Simulation summary

In experiments on ZnF2 (P42/mnm), the volume is 11.56 Å³/atom (293 K, diffraction). According to PBE, rutile ZnF2 (space group P42/mnm) has a volume of 12.2 Å³/atom.
As measured, CuInO2 (R-3m) has a volume of 13.60 Å³/atom (diffraction). At the r2SCAN+D4 level, delafossite CuInO2 shows a volume of 13.6 Å³/atom.
According to rVV10, cubic Bi4Ce3Pd3 (space group I-43d, No. 220) has a volume of 26.2 Å³/atom.
In the lab, Ni2P (P-62m) shows a volume of 11.17 Å³/atom (diffraction). According to BLYP, Ni2P (space group P-62m) has a volume of 11.9 Å³/atom.
Experimentally, MgTe (P63mc) has a volume of 32.42 Å³/atom (diffraction). At the r2SCAN-L level, wurtzite MgTe shows a volume of 33.3 Å³/atom.
Experimentally, Bi4CsTe6 (C2/m) has a volume of 36.49 Å³/atom (293 K, diffraction). According to r2SCAN0, monoclinic Bi4CsTe6 (space group C2/m, No. 12) has a volume of 37.8 Å³/atom.
In the lab, Ba2BiInSe5 (Cmc21) shows a volume of 30.29 Å³/atom (293 K, diffraction). According to revTPSS, orthorhombic Ba2BiInSe5 (space group Cmc21, No. 36) has a volume of 30.5 Å³/atom.
At the r2SCAN+D4 level, L21 AlNi2Ta shows a volume of 13.0 Å³/atom.